When the LaMn2NSi (100) surface (space group Cmcm) (5.7 Å thick) is calculated with r2SCAN meta-GGA (remark: not the ground state; doubtful), the work function Φ is 3.42 eV.

We ran mTASK on CsRbTe3 (space group Cc) and found that its calculated largest eigenvalue gap in the neighborhood of the Fermi level is 1.060 eV and its calculated E_LUMO − E_HOMO is 1.060 eV.

We ran HSE06 hybrid DFT on HfNiGe (space group Pnma) and found that its electronic density of states near the Fermi level (within about 0.4 eV) is 0.167 states/eV per atom.

We ran r2SCAN meta-GGA on neutral Ni_In (site 1 of 2) in In2NiTe4 (space group I-4) (cell size N_atoms = 35) and found that its mean outward NN displacement Δr around the defect is -0.368 Å and its largest host-atom relaxation distance is 0.397 Å.

When neutral W_Nb in NbO4W (space group I41md) (cell size N_atoms = 36) is calculated with r2SCAN meta-GGA, the electronic density of states near the Fermi level (within about 0.4 eV) is 0.312 states/eV per atom.

When PdAu3 (space group P63/mmc) is calculated with DFT (PBEsol) (remark: doubtful), the electronic density of states near the Fermi level (within about 0.4 eV) is 0.380 states/eV per atom.

We ran HSE06 hybrid DFT on the MoTaW2 (010) surface (space group Immm) (4.5 Å thick) and found that its work function Φ is 4.61 eV.

We ran HSE06 hybrid DFT on neutral Sn_Ti in a sheet of O3SnTi (cell size N_atoms = 30) and found that its calculated largest eigenvalue gap in the neighborhood of the Fermi level is 3.356 eV and its calculated E_LUMO − E_HOMO is 3.356 eV.

When Cl_Te (next to 3 Na, 1 Sr and 2 Th) in Na2SrTe4Th (space group P2/m) (1 out of 16) is calculated with MACE-MPA-0 (machine-learned potential), the substitution energy E_sub is -0.70 eV.

We ran PET-MAD-S 1.6 (machine-learned potential) on GaPt2Si (space group P21/m) and found that its softest optical mode frequency at q = 0 (negative if unstable) is 61.69 cm⁻¹.

We ran HSE06 hybrid DFT on 3R-AgO2Sc and found that its cell parameter a is 3.217 Å, its lattice constant c is 18.55 Å, its crystallographic density Dx is 5.540 g/cm^3, its average nearest-neighbor distance is 2.085 Å and its smallest interatomic separation is 2.075 Å. Experiment gives it a = 3.211, c = 18.538 Å (3-layer polytype, powder).

We ran rVV10 on GaIn3SSe3 (space group Pmc21) (remark: without LO-TO splitting) and found that its top zone-centre optical mode is 274 cm⁻¹.

When the AlFeHfRh (110) surface (space group F-43m) (4.3 Å thick) is calculated with PBEsol+SOC, the net spin moment is 0.25 μB per atom.

We ran r2SCAN meta-GGA on As_Te in coloradoite (HgTe) (3.7% As substitution) and found that its average distance from the dopant site to its 4 nearest neighbors is 2.580 Å.

When B2IrLaRu (space group I-4m2) is calculated with PET-OMat-S (machine-learned potential) (remark: without LO-TO splitting), the top zone-centre optical mode is 586 cm⁻¹.

When neutral Va_Nb (site 2 of 2) in N4Nb2TaV (space group P3m1) (cell size N_atoms = 32) is calculated with SOGGA, the electronic density of states near the Fermi level (within about 0.4 eV) is 0.272 states/eV per atom.